Calculations on the rhombohedral Cd5S4Se (11-20) surface (R-3m) (film 3.8 angstroms in thickness) with HSE06 yield an E_vac − E_VBM of 5.89 eV.

With HSE06, we obtain for the monoclinic Ga2MnO4 (110) surface (C2/m) (film 5.7 angstroms in thickness) (remark: not the ground state) an E_vac − E_VBM of 5.83 eV.

With HSE06, we obtain for the (100) surface of MgZn2S2Se (Imm2) (5.8 Å film) an E_vac − E_VBM of 6.44 eV.

With HISS+SOC, we obtain for the orthorhombic Hg2CdSTe2 (100) surface (Imm2) (film 11.2 angstroms in thickness) an E_vac − E_VBM of 5.61 eV.

Calculations on the rutile GeO2 (100) surface (P42/mnm) (film 11.1 angstroms in thickness) with PBEsol yield an E_vac − E_VBM of 8.34 eV.

With HSE06, we obtain for the (010) surface of In3GaN2As2 (Cm) (9.6 Å film) an E_vac − E_VBM of 5.36 eV.

Measurements on HgS (phase not stated) find an ionisation energy of 5.9 eV (photoelectric threshold). Calculations on the tetragonal HgS (101) surface (P42/mnm) (film 14.4 angstroms in thickness) with r2SCAN yield an E_vac − E_VBM of 6.04 eV.

Calculations on the (010) surface of Na5InO4 (Pmmn) (7.6 Å film) with HSE06 yield an E_vac − E_VBM of 4.38 eV.

With HSE06, we obtain for the (010) surface of CsRbPdSe2 (Imm2) (15.2 Å film) an E_vac − E_VBM of 4.47 eV.

Calculations on a (001) film of MgCaS2 (thickness t ≈ 8 Å (ordered-cell indices), Cd substitution at the outermost Mg sites) with r2SCAN yield an E_vac − E_VBM of 5.33 eV.

With r2SCAN+D4, we obtain for the rhombohedral ULi6O6 (10-11) surface (R-3m) (film 15.5 angstroms in thickness) an E_vac − E_VBM of 4.94 eV.

With HSE06, we obtain for the monoclinic GaAgSTe (010) surface (Cc) (film 8.4 angstroms in thickness) an E_vac − E_VBM of 5.94 eV.

With PBEsol, we obtain for the tetragonal Al4GaN5 (100) surface (I-4) (film 3.5 angstroms in thickness) an E_vac − E_VBM of 5.54 eV.

Calculations on the monoclinic Ga2InBAs4 (010) surface (Cm) (film 7.8 angstroms in thickness) with LDA yield an E_vac − E_VBM of 5.17 eV.

With HSE06, we obtain for the tetragonal Al2SiS (110) surface (I-42d) (film 7.8 angstroms in thickness) an E_vac − E_VBM of 5.47 eV.

Calculations on the monoclinic CdK2SbH (010) surface (P21/m) (film 7.2 angstroms in thickness) with HSE06 yield an E_vac − E_VBM of 3.66 eV.

With HISS, we obtain for the orthorhombic SrI2 (010) surface (Pbca) (film 7.6 angstroms in thickness) an E_vac − E_VBM of 7.41 eV.

With HSE06, we obtain for the tetragonal CrGeO4 (110) surface (I41md) (film 4.4 angstroms in thickness) an E_vac − E_VBM of 8.38 eV.

With HISS, we obtain for the hexagonal CeBaN2 (11-20) surface (P63/mmc) (film 7.3 angstroms in thickness) an E_vac − E_VBM of 2.47 eV.

With rev-vdW-DF2, we obtain for the trigonal MgCa2O3 (11-20) surface (P-3m1) (film 4.9 angstroms in thickness) an E_vac − E_VBM of 3.93 eV.

Experiment gives Sb2Se3 (orthorhombic, Pbnm setting, Pnma) an ionisation energy of 5.13 eV ((100) face, XPS valence band edge and secondary electron cut-off). With LDA, we obtain for the monoclinic Sb2Se3 (010) surface (P21/m) (film 4.0 angstroms in thickness) an E_vac − E_VBM of 5.52 eV.

With LDA, we obtain for the (100) surface of K2S3 (Cmc21) (3.6 Å film) an E_vac − E_VBM of 4.61 eV.

With r2SCAN, we obtain for a sheet of orthorhombic GeSb2Te4 (Pbam) (1L) an E_vac − E_VBM of 4.30 eV.

With HSE06, we obtain for the monoclinic HfTl2Se3 (010) surface (P21/m) (film 4.0 angstroms in thickness) an E_vac − E_VBM of 5.94 eV.

Calculations on the monoclinic Bi4Sc2Ba3 (010) surface (C2/m) (film 7.4 angstroms in thickness) with r2SCAN yield an E_vac − E_VBM of 3.48 eV.

Calculations on the cubic ZrCaF6 (001) surface (Fm-3m) (film 12.8 angstroms in thickness) with r2SCAN yield an E_vac − E_VBM of 9.85 eV.

When SnO (P4/nmm) is measured, the ionisation energy is 4.65 eV (film, p-type, measured in air, photoelectron spectroscopy in air). With r2SCAN+D3(BJ), we obtain for a sheet of α-SnO (P4/nmm) (2-layer) an E_vac − E_VBM of 4.69 eV.

Calculations on the monoclinic Ga2In3P4Sb (010) surface (Cm) (film 4.1 angstroms in thickness) with HISS yield an E_vac − E_VBM of 6.01 eV.

Calculations on the (101) surface of Ag2HgI4 (I-42m) (17.0 Å film) with HSE06 yield an E_vac − E_VBM of 6.59 eV.

With PBEsol, we obtain for the rhombohedral SnGe3 (11-20) surface (R3m) (4.2-Å-thick slab passivated with hydrogen) an E_vac − E_VBM of 4.90 eV.

With PBEsol, we obtain for the (100) surface of In5P3Sb2 (C2) (14.5 Å film) an E_vac − E_VBM of 4.44 eV.

With HSE03, we obtain for the (100) surface of In4AlP4As (I-4m2) (8.3 Å film) an E_vac − E_VBM of 5.47 eV.